formula; space group; theory; result; measured
Cs2P4S11; C2; r²SCAN; net magnetization 0.00 μB/atom; -
Li4Mg3Hg2; C2/m, No. 12; r²SCAN; V/N 19.5 Å^3/atom; -
V(P2)(PO4); P4/n; r2SCAN+U; "D_calc 2.43 g cm⁻³; formation energy ΔE_cp relative to the most competing phases 349 meV/atom"; -
SrCaCl2F2; P4mm; r2SCAN+rVV10; "D_calc 3.61 g cm⁻³; formation energy ΔE_cp relative to the most competing phases 12 meV/atom; E_coh 5.05 eV per atom"; -
RaHfN2; P4/nmm, No. 129; r²SCAN; clamped-ion permittivity ε_∞ computed with the r2SCAN functional 6.47; -
W5Si3; I4/mcm, No. 140; r²SCAN; "density-of-states ratio g(E_F)/⟨g(E)⟩ (average taken on the fuller side) 0.72; average density of states on the fuller side 0.64 per eV per atom"; -
RbSr2Cl5; I4/mcm, No. 140; r2SCAN+rVV10; ΔE_f -2.76 eV per atom; -
KIrS2; P-3m1, No. 164; GGA-PBE; ΔE_f -0.71 eV per atom; -
scheelite-type KTcO4; I41/a; GGA-PBE; "D_calc 3.05 g cm⁻³; formation energy ΔE_cp relative to the most competing phases -158 meV/atom; E_coh 5.14 eV per atom"; -
AgIO3; Pnma; r²SCAN; ΔE_f -0.30 eV per atom; AgIO3 (Pca21): formation enthalpy -171.1 kJ/mol (298 K)
huntite-type NdFe3(BO3)4; -; a test of r2SCAN+U's magnetic order (no splitting calculated); average altermagnetic spin splitting (HSE06) 0.000 eV; -
NaGaH4; I-42m, No. 121; r²SCAN; V/N 12.7 Å^3/atom; NaGaH4 (Cmcm): volume 13.32 Å³/atom (diffraction)
Co3Al3Cr2O12; P21, No. 4; r2SCAN+U; "shear elastic modulus 76.6 GPa; elastic modulus 204 GPa"; -
GdPtZn; Pnma; GGA-PBE; ΔE_f -0.94 eV per atom; -
Eu3Ga5; Cmcm, No. 63; GGA-PBE; net magnetization 2.60 μB/atom; -
Ru3B2; P63/mmc, No. 194; r²SCAN; ΔE_f -0.06 eV per atom; -
LiCaP; P63/mmc; HSE06; calculated energy band gap 1.93 eV; -
Na4SrP2; R-3m, No. 166; HSE06; calculated E_g^dir 1.53 eV; -
BeIn2S4; I-4, No. 82; r²SCAN; "minimum directional electron effective mass 0.26 m₀; m*_e along the heaviest axis 0.37 m₀; electron effective mass for density of states calculations 0.28 m₀; energy separation to the next conduction band at the CBM 1.09 eV; minimum CB to CB+1 separation ΔE_min around the CBM 1.04 eV; hole effective mass in the lightest direction 0.79 m₀"; -
Ba3EuBr4F4; P4mm, No. 99; r²SCAN; ΔE_f -3.39 eV per atom; -
VOF; Pmn21, No. 31; HSE06; HSE06 band gap 2.21 eV; -
TlPF6; Fm-3m, No. 225; r²SCAN; "D_calc 3.33 g cm⁻³; formation energy ΔE_cp relative to the most competing phases 44 meV/atom; E_coh 4.01 eV per atom"; TlPF6 (phase not stated): density 4.6 g/cm³ (298 K)
InGaAl2Sb4; I-4, No. 82; r²SCAN; "D_calc 4.92 g cm⁻³; formation energy ΔE_cp relative to the most competing phases 8 meV/atom; E_coh 3.07 eV per atom"; -
CoAsS6; P63, No. 173; GGA-PBE; net magnetization 0.00 μB/atom; -